Simulation summary

Formula	Symmetry	Method	Remark	Volume [Å³ per atom]	experimental value
Os₃Ru	Imm2, #44	DFT-PBE	-	14	-
HgPbS₂	R3m, #160	DFT (r2SCAN)	-	27	-
ZnCd₃Te₂Se₂	Amm2, #38	PET-OMAD-S+D3(BJ) (machine-learned potential)	-	29	-
AlIn₄B₃Sb₄As₄	Imm2, #44	PET-OMat-S (machine-learned potential)	-	25	-
Al₂Ru₃Nb	P-3m1, #164	PET-MAD-S 1.6 (machine-learned potential)	-	14	-
delta-NbN	-	MACE-MPA-0 (machine-learned potential)	-	11	volume 10.47 Å³/atom (diffraction)
orthorhombic Ni₂Ge	-	SevenNet-0 (machine-learned potential)	-	12	-
TiSiCO₆	P2, #3	DFT-PBEsol	-	13	-
Si	-	DFT-PBEsol	-	20	volume 20.02 Å³/atom (298 K, diffraction)
Te	C2, #5	PET-OMAD-S+D3(BJ) (machine-learned potential)	doubtful	30	Te (P3121): volume 33.94 Å³/atom (diffraction)
Nb₃CN₂	Immm, #71	DFT-PBEsol	-	11	-
TlCl	Fm-3m, #225	PET-OMAD-S (machine-learned potential)	-	32	TlCl (Pm-3m): volume 29.68 Å³/atom (diffraction)